Simulation summary

1. post-aragonite CaCO3 (Pmmn), at 6 GPa: DD-RSH-CAM calculated electronic band gap 8.68 eV
2. rhombohedral Bi2Te3 (R-3c): DFT-HSE06 calculated electronic band gap 0.82 eV; vs measured: Bi2Te3 (rhombohedral, R-3m): band gap 0.14 eV (ceramic, 300 K, FTIR optical absorption)
3. tetragonal NiPt5 (P4/mmm): DFT-r2SCAN calculated electronic band gap 0.00 eV
4. tetragonal YNi2Ge2 (I4/mmm): r2SCAN+rVV10 calculated electronic band gap 0.00 eV
5. triclinic C22H19NOSe (P1), at a pressure of 3 GPa: DFT (LDA) calculated electronic band gap 1.80 eV
6. triclinic C18H12N2S2 (P-1), at a pressure of 2 GPa: SCC-DFTB+LJ (tight binding) calculated electronic band gap 0.60 eV
7. Ba2CuNi3P8 (P-4m2), -3.6% uniaxial strain along [110]: PBEsol+DMFT calculated electronic band gap 0.00 eV
8. TaIrNi2 (P4/mmm): DFT-HSE06 calculated electronic band gap 0.00 eV